According to HSE06@PBE, mercury gallium telluride (I-4) has a calculated band-gap energy of 1.27 eV.
At the DFT-PBEsol level, WVSe2Te2 (P-6m2) (no spin) shows a calculated band-gap energy of 0.00 eV.
At the DFT-r2SCAN level, SnSc2Se4 (I-4m2) (remark: doubtful: the gap is so narrow that the bands may be crossed or inverted) shows a calculated band-gap energy of 0.14 eV.
According to DFT-PBEsol, Sn4GeSeTe4 (R3m) (+2.4% biaxial strain in the (0001) plane, other dimensions held) has a calculated band-gap energy of 0.24 eV.
At the DFT-PBEsol level, AlBN2 (R3m) (+1% biaxial strain in the (0001) plane) shows a calculated band-gap energy of 3.08 eV.
At the DFT-PBEsol level, ordered Ga0.25Al0.75N (Pm) shows a calculated band-gap energy of 3.50 eV. Measurements on Ga0.25Al0.75N (alloy, wurtzite, P63mc) find a band gap of 5.25 eV (film, 300 K, deep-UV photoluminescence).
According to PBE+D3, In2GaSb3 (Imm2) (on the lattice of In2AlSb3) has a calculated band-gap energy of 0.00 eV.
At the RPBE level, lithium metatantalate (P4/mbm) shows a calculated band-gap energy of 2.51 eV. Experimentally, LiTaO3 (R3c) has a band gap of 4.7 eV.
According to PBE+D3(BJ), LiBiI4 (Imma) (+1% biaxial strain in the (001) plane) has a calculated band-gap energy of 1.68 eV.
At the DFT-PBE level, ordered W0.5Mo0.5O3 (Fm-3m) shows a calculated band-gap energy of 0.23 eV.
According to WC, W2PtSi3 (Cm) has a calculated band-gap energy of 0.00 eV.
According to DFT-PBE, NaCuInGaO4 (P3m1) has a calculated band-gap energy of 0.00 eV.
At the HSE06@PBE level, tritin tetranitride (I-43d) (remark: doubtful: a single step from semilocal orbitals may not be sound here) shows a calculated band-gap energy of 0.78 eV. Measurements on Sn3N4 (Fd-3m) find a band gap of 1.6 eV (powder, soft X-ray absorption and emission spectroscopy).
According to PBE0@PBE, Zn3SSe2 (I-4m2) (-2% uniaxial strain along [001]) has a calculated band-gap energy of 3.33 eV.
At the DFT-r2SCAN level, ordered PbSi0.5Ge1.5 (Cm) shows a calculated band-gap energy of 0.00 eV.
At the GW (G0W0@PBE) level, rhombohedral tungsten(IV) sulfide (-1.5% biaxial strain in the (0001) plane) shows a calculated band-gap energy of 1.34 eV. Experiment gives unstrained WS2 (3R, R3m) an optical gap of 2.07 eV.